SnZnSSe (P63mc) was studied in SCAN, where its volume equals 27.4 Å^3/atom. Within hybrid DFT (HSE06), Ti5Co6Cu (Immm) (-3% uniaxial strain along [001]) is found to have a volume of 12.2 Å^3/atom. Within MACE-MPA-0 (machine-learned potential), NiCu6 (C2/m) is found to have a volume of 11.9 Å^3/atom. Within DFT (r2SCAN), Cr2Co8In5Ga (I4/mmm) is found to have a volume of 13.7 Å^3/atom. Within DFT (PBEsol), Ti3V2N4 (C2/m) (at 4 GPa) is found to have a volume of 9.7 Å^3/atom. Within rev-vdW-DF2, V2MoSe6 (P-6m2) (+1% uniaxial strain along [11-20]) is found to have a volume of 20.9 Å^3/atom. Ti3Al (P63/mmc) was studied in r2SCAN+rVV10, where its volume equals 16.4 Å^3/atom. When it is measured, the volume is 16.72 Å³/atom (300 K, diffraction). 2H-YCuO2 (P63/mmc) (-1.2% biaxial strain in the (10-10) plane) was studied in DFT (r2SCAN), where its volume equals 15.1 Å^3/atom. Within HSE06+D3(BJ), C4H2N10O7 (Pc) (at 6 GPa) is found to have a volume of 9.0 Å^3/atom. As measured, C4H2N10O7 (Pc) at ambient pressure has a volume of 10.80 Å³/atom (173 K, diffraction). Nb11Ta (Cmmm) was studied in DFT (r2SCAN), where its volume equals 18.0 Å^3/atom. CsRbOsO4 (I-4) (I-4 order with 78% unlike pairs) was studied in TM, where its volume equals 26.0 Å^3/atom. Within revTPSS, Pb4CdSe5 (I4/mmm) is found to have a volume of 27.9 Å^3/atom.